1. Ti5ON4 [P63/mmc, no. 194]: DFT-r2SCAN average volume per atom 9.6 Å³ per atom
2. VTeOF7 [Cm]: r2SCAN+rVV10 density 3.68 g/cm^3, energy above the convex hull of competing phases 5 meV/atom, cohesive energy 4.23 eV/atom
3. copper gallium telluride [P-4m2, no. 115], temperature: 300: Boltzmann equation in PET-MAD, on a structure that the potential relaxed and DFT didn't relative coherence contribution to the lattice thermal conductivity at room temperature (BTE, machine-learned potential) 0.29 %, Γ_4ph/Γ_total of heat-carrying modes (300 K, BTE, ML potential) 16.8 %, MFP below which phonons contribute 50% of κ_lat at room temperature (ML potential, BTE) 172.7 nm, κL along a at room temperature (MLIP, BTE) 15.57 W m⁻¹ K⁻¹, lattice thermal conductivity κb at room temperature from BTE calculations with an ML potential 15.57 W m⁻¹ K⁻¹, lattice contribution to the c-axis thermal conductivity at room temperature from Boltzmann transport theory with a machine learning potential (MLP) 13.57 W m⁻¹ K⁻¹ [measured: CuGaTe2 (I-42d): thermal conductivity = 7.4 W/(m K) (300 K); CuGaTe2 (chalcopyrite, I-42d): thermal conductivity = 0.064 W/(cm K)]
4. MgZn2As2 [I41/acd], temperature: 300: Boltzmann equation in r2SCAN+rVV10 average κL at room temperature (BTE, r2SCAN) 1.70 W m⁻¹ K⁻¹, 300 K lattice thermal conductivity (LTC) in the lowest-κ direction from r2SCAN Boltzmann transport calculations 1.52 W m⁻¹ K⁻¹, ratio of maximum to minimum directional lattice thermal conductivity at room temperature from the Boltzmann transport equation with the r2SCAN functional 1.18, mean phonon Γ/ω (r2SCAN+vdW, 300 K) 4.0 %, relative coherence contribution to the lattice thermal conductivity at room temperature (dispersion-corrected r2SCAN) 26 %
5. BeCN2 [Amm2, no. 38]: HSE06 with spin-orbit coupling where it matters, averaged at 300 K, over all directions HSE06 mean hole effective mass mh* 0.96 m0
6. KLaSe2 [R-3m]: DFT-HSE06 calculated band gap Eg 2.99 eV
7. Be5Au4Pd [P4/mmm, no. 123]: DFT-r2SCAN modulus of rigidity 50 GPa, Young's modulus 137 GPa
8. CaTi3In2 [P4/mmm]: DFT-r2SCAN maximum on-site magnetic moment 1.12 Bohr magnetons, μ_0M_s 0.00 T, absolute DOS spin polarization at EF 0.00 %, FM stabilisation energy against the most favourable competing order -48 meV per magnetic atom
9. NbRbSe3 [P212121, no. 19], temperature: 600, bands: hse06, carriers: electrons, doping: 19: r2SCAN's bands fitted to HSE06's (with spin-orbit coupling) band gap used in the calculation (HSE06 with spin-orbit coupling) 0.93 eV
10. indium(III) sulfide [Fddd, no. 70], temperature: 300: Boltzmann equation in r2SCAN average κL at room temperature (BTE, r2SCAN) 1.18 W m⁻¹ K⁻¹, 300 K lattice thermal conductivity (LTC) in the lowest-κ direction from r2SCAN Boltzmann transport calculations 0.96 W m⁻¹ K⁻¹, ratio of maximum to minimum directional lattice thermal conductivity at room temperature from the Boltzmann transport equation with the r2SCAN functional 1.49, ⟨Γ/ω⟩ (phonon BTE, r2SCAN, 300 K) 5.62 %, relative coherence contribution to the lattice thermal conductivity at room temperature (BTE, r2SCAN) 28.31 %
11. HfBaSe3 [P21/c, no. 14]: DFT-r2SCAN average volume per atom 29.1 Å³ per atom
12. Ta3AlN4 [Pm-3m, no. 221]: DFT-r2SCAN magnetic moment 0.00 Bohr magnetons per atom
13. A7 phosphorus [R-3m, no. 166]: r2SCAN+rVV10 enthalpy of formation 0.05 eV/atom [measured: P (red, triclinic): formation enthalpy = -17.6 kJ/mol (298 K)]
14. Cu2NiSnO4 [P2/c], temperature: 300: Boltzmann equation in PET-OMat, on a structure that the potential relaxed and DFT didn't Γ_4ph/Γ_total of heat-carrying modes (300 K, BTE, ML potential) 17.0 %, MFP below which phonons contribute 50% of κ_lat at room temperature (ML potential, BTE) 126.1 nm, κL along a at room temperature (MLIP, BTE) 20.79 W m⁻¹ K⁻¹, lattice thermal conductivity κb at room temperature from BTE calculations with an ML potential 7.74 W m⁻¹ K⁻¹, lattice contribution to the c-axis thermal conductivity at room temperature from Boltzmann transport theory with a machine learning potential (MLP) 9.80 W m⁻¹ K⁻¹
15. VSbO5 [C2/c]: r2SCAN+rVV10 density 4.25 g/cm^3, cohesive energy 5.15 eV/atom
16. AlAuTi [F-43m, no. 216]: DFT-r2SCAN magnetic moment 0.00 Bohr magnetons per atom
17. Ga4Al2P4S3 [Imm2]: r2SCANh (remark: without LO-TO splitting) ω_max(Γ) 527 cm⁻¹
18. Si7C [P-43m, no. 215]: DFT-r2SCAN average volume per atom 17.3 Å³ per atom
19. BeZn3S4 [P-43m, no. 215]: DFT-HSE06 calculated band gap Eg 4.02 eV
20. Ir8Sc4Lu3Ca [Pm-3m, no. 221]: DFT-r2SCAN enthalpy of formation -0.94 eV/atom
21. SnZn3 [Fm-3m, no. 225]: DFT-r2SCAN enthalpy of formation 0.28 eV/atom
22. Ga2Pt3 [R-3, no. 148]: DFT-PBEsol modulus of rigidity 65 GPa, Young's modulus 174 GPa
23. Sr2CdP2 [Cmc21], carriers: both: HSE06 with spin-orbit coupling where it matters conduction-band effective mass 0.20 m0
24. OsRu3Si4 [Im-3m, no. 229]: DFT-PBEsol phonon-limited resistivity along the most conductive direction at room temperature, including spin-orbit coupling 5.03 μΩ cm, ratio of the largest to the smallest principal resistivity with spin-orbit coupling (SOC) 1.00, electrical resistivity due to phonon scattering at 77 K in the Ziman approximation, with spin-orbit interaction 0.70 μΩ cm, temperature coefficient of resistivity (TCR) due to electron-phonon scattering at room temperature, including spin-orbit interaction 0.381 % per K, τ_Drude (300 K, SOC) 32.8 fs, PBEsol plasma energy including spin-orbit coupling 5.45 eV
25. AgCuP4 [Pc, no. 7]: DFT-HSE06 calculated band gap Eg 1.39 eV
26. SbSiTe3 [R-3, no. 148]: r2SCAN+rVV10 average volume per atom 32.4 Å³ per atom
27. Li6BeO4 [P63mc]: r2SCAN, Reuss's bound at 300 K r2SCAN Reuss-averaged bulk modulus at room temperature 87.9 GPa
28. TaScCa2O6 [P-1, no. 2], (10-1) face: DFT-r2SCAN E_surf 1.44 J/m²
29. Hg4Se3S [Pmn21, no. 31], (110) face: r2SCAN+rVV10 E_surf 0.25 J/m²
30. CdBiBa2O6 [R-3, no. 148], element: O: r2SCAN, with a core hole mean O 1s core-level binding energy from core-hole calculations 526.77 eV, range of O 1s core-level binding energies across sites 0.00 eV
31. BeZr2GeTe [P-6m2, no. 187], element: Ge: r2SCAN+rVV10, harmonic minimum optical phonon frequency at q = 0 (r2SCAN, imaginary given as negative) 137 cm⁻¹, r2SCAN maximum zone-center phonon frequency without the nonanalytic correction 616 cm⁻¹, lowest cell-doubling phonon frequency (r2SCAN, negative if imaginary) 82 cm⁻¹, r²SCAN minimum phonon frequency (negative if imaginary, otherwise set to 0) 0 cm⁻¹, max. phonon freq. (r2SCAN) 649 cm⁻¹, average phonon frequency (r2SCAN) 241 cm⁻¹
32. SrSnSe2 [P4/mmm]: DFT-r2SCAN calculated band gap Eg 0.20 eV